Simulation summary

Task: estimate the SOGGA11 result for MnFe3In4 (P4/mmm).
Answer: energy of formation 0.2 eV per atom

Q: What does HSE06 give for Sr2NiO3I (P4/nmm)?
A: The density of states within about 0.4 eV of the Fermi level is 0.194 states/eV per atom, the spin polarisation near the Fermi level is 52.69 % and the largest spin moment on one atom is 1.141 μB.

Task: estimate the LDA (VWN) result for HfSe2 (P6_3/mmc).
Answer: density of states within about 0.2 eV of the Fermi level 0.200 states/eV per atom

Q: What does PBEsol give for UGe2 (Cmmm) (+4.5% biaxial strain in the (100) plane, other dimensions held)?
A: The density of states within about 0.2 eV of the Fermi level is 1.845 states/eV per atom, the spin polarisation near the Fermi level is 64.91 %, the largest spin moment on one atom is 1.643 μB, the energy relative to the unstrained cell is 46.00 meV/atom and the mean in-plane stress, positive in tension is 7.645 GPa.
In the lab, unstrained UGe2 (orthorhombic, Cmmm) shows an ordered moment of 1.4 μB (for U, quoted from earlier experiment).

Task: estimate the LDA result for In3Al3As2Sb4 (P3m1).
Answer: volume 29 Å³ per atom

Q: What does PBE0@PBE give for SnGe3Se3Te (Pm) (+1.2% biaxial strain parallel to (001))?
A: The calculated smallest direct gap is 1.745 eV.

Q: What does SCAN give for SrCaSn2O6 (P4/mmm)?
A: The energy of formation is -2.5 eV per atom.

Q: What does HSE06 give for L12 Ni3Ge?
A: The bulk modulus is 211 GPa.

Task: estimate the HSE03 result for LiHg2InSe2S2 (P-4) (-1% biaxial strain parallel to (001)).
Answer: calculated smallest direct gap 1.332 eV

Task: estimate the TM result for AlBiSe (P21/m) (remark: doubtful: it includes the strain energy of another functional's geometry).
Answer: energy of formation -0.4 eV per atom

Task: estimate the HSE06@PBE result for Rb4SiO4 (P-1) (-3% [100] uniaxial strain).
Answer: calculated band gap 4.4 eV

Q: What does HSE06 give for Y6Ga3O2 (I4/mmm)?
A: The lowest optical phonon at the zone centre (negative if imaginary) is 57.94 cm⁻¹.